Task: estimate the DFT-PBEsol result for Hf₃W₂C₅ (space group I-4m2).
Answer: average volume per atom 14.3 Å3/atom

Task: estimate the DFT (LDA) result for K₂SiF₆ (space group Fm-3m) (under biaxial strain of -0.5% in the (111) plane).
Answer: average volume per atom 13.0 Å3/atom
As measured, unstrained K2SiF6 (Fm-3m) has a volume of 14.99 Å³/atom (diffraction).

Q: What does DFT-PBEsol give for Ba2ZrS4 (space group I4/mmm) (-0.5% biaxial strain in the (001) plane)?
A: The minimum optical phonon frequency ω_min at the Γ point (imaginary modes negative) is -30.32 1/cm.

Q: What does DFT-PBEsol give for Zn₂CaP₂ (space group P-3m1) (in the unit cell of CaZn₂As₂)?
A: The mean nearest-neighbour (NN) spacing is 2.588 Å and the mean distance between the phosphorus site and the 4 closest atoms is 2.497 Å.

Q: What does SevenNet-0 (machine-learned potential) give for Zn2SnGeO6 (space group R3) (+1% uniaxial strain along [0001])?
A: The average volume per atom is 11.2 Å3/atom.

Q: What does DFT (LDA) give for AgScF4 (space group P4/mmm)?
A: The average volume per atom is 15.9 Å3/atom.

Task: estimate the DFT-PBEsol result for CuInSe2 (space group P-4m2) (at 1 GPa).
Answer: average volume per atom 23.8 Å3/atom
As measured, CuInSe2 (I-42d) at ambient pressure has a volume of 24.24 Å³/atom (diffraction).

Task: estimate the DFT-PBEsol result for WGeSi (space group I4mm) (under 12 GPa).
Answer: average volume per atom 13.4 Å3/atom